Calculated properties

VRhSn [F$\bar{4}$3m] / QSGW / calculated smallest valence-to-conduction band gap at the same k-point 1.442 eV
CaMgPH [R-3m], +2% biaxial strain in the (11-20) plane / hybrid DFT (HSE06) / lowest optical-branch frequency at the BZ center (negative for an imaginary mode) 113.5 cm⁻¹
hexagonal dilithium peroxide, +1.5% shear strain between [0001] and [11-20] / DFT-PBEsol (remark: without LO-TO splitting) / highest phonon wavenumber at q = 0 (without LO–TO splitting) 825 cm⁻¹; vs experiment: unstrained LiO (P63/mmc): highest zone-centre phonon = 788 cm⁻¹ (powder, Raman)
Ga$_2$SeS [P3m1], +1.5% uniaxial strain along [1-100] / r2SCAN+D3(BJ) / lowest optical-branch frequency at the BZ center (negative for an imaginary mode) 19.70 cm⁻¹
Mg$_3$Zn$_5$Ge$_4$ [P$\bar{4}$3m] / DFT (r2SCAN) / formation energy -0.09 eV per atom
HfTiVN$_3$ [Imm2] / hybrid DFT (HSE06) / calculated energy band gap 0.00 eV
PbMnF$_6$ [R$\bar{3}$m] / r2SCAN+rVV10 / net spin moment 0.38 μ_B/atom
HfTe [P$\bar{6}$m2], at 8 GPa / DFT (r2SCAN) / DOS near E$_F$ (about ±0.2 eV) 0.101 states/eV per atom
KZrO$_3$ [C2/m] / r2SCAN-L / calculated smallest valence-to-conduction band gap at the same k-point 3.556 eV
Pd$_2$CuSn$_4$ [R$\bar{3}$m], +1.6% biaxial strain in the (10-10) plane, other dimensions held / DFT-PBEsol (remark: without LO-TO splitting) / highest phonon wavenumber at q = 0 (without LO–TO splitting) 201 cm⁻¹
HfZrSe$_2$Te$_2$ [P$\bar{3}$m1] / HSE06+D3(BJ) / second-order elastic constant C$_{33}$ 66.01 GPa / second-order elastic constant C$_{44}$ 23.11 GPa / Poisson's ratio (Voigt–Reuss–Hill average) 0.187
D022-Mn$_3$Ga, -1% uniaxial strain along [001] / DFT (r2SCAN) / unit-cell edge length a 3.828 angstrom / c 7.239 angstrom / calculated density 7.343 g/cm3 / mean NN distance 2.634 angstrom / min. Ga–1NN distance 2.634 angstrom / longest Ga bond length in the first coordination shell 2.707 angstrom; vs experiment: unstrained Mn3Ga (Al3Ti type, I4/mmm): a = 3.909, c = 7.098 Å (powder, 300 K, XRD Rietveld refinement); unstrained Mn3Ga (tetragonal, I4/mmm): density = 7184 kg/m³ (300 K, from X-ray cell)
PbBeSnTe$_3$ [Imm2] / MACE-MPA-0 (machine-learned potential) / mean atomic volume 30.2 A^3/atom
YHfZr2N [P4/mmm], on the lattice of ScHfZr2N / HSEsol+SOC / calculated energy band gap 0.00 eV
Heusler LuCu$_2$In / hybrid DFT (HSE06) / mean atomic volume 17.7 A^3/atom; vs experiment: volume = 17.24 Å³/atom (diffraction)
NiCu [Pm$\bar{3}$m] / hybrid DFT (HSE06) (remark: without LO-TO splitting) / highest phonon wavenumber at q = 0 (without LO–TO splitting) 261 cm⁻¹
Sn2Cd2ZnTe5 [R3m] / PET-OMat-S+D3(BJ) (machine-learned potential) / formation energy -0.20 eV per atom
HfAl$_7$ [Fm$\bar{3}$m] / rev-vdW-DF2 / mean atomic volume 17.1 A^3/atom
Sr2GeSe3 [P-3m1] / HSE12s / calculated smallest valence-to-conduction band gap at the same k-point 2.229 eV
L12-ordered AgCu$_3$ / DFT (LDA) / incompressibility 173 GPa
Ni$_3$Pb [I4/mmm] / PET-OMat-S (machine-learned potential) / mean atomic volume 13.7 A^3/atom
CaAuAgGe2 [F222] / PET-MAD-S 1.6 (machine-learned potential) / mean atomic volume 20.3 A^3/atom
CSi7 [Cm] / PET-OMat-S (machine-learned potential) (remark: without LO-TO splitting) / highest phonon wavenumber at q = 0 (without LO–TO splitting) 714 cm⁻¹
WMo$_8$ [I4/mmm] / PET-MAD-S 1.6 (machine-learned potential) / lowest optical-branch frequency at the BZ center (negative for an imaginary mode) 101.0 cm⁻¹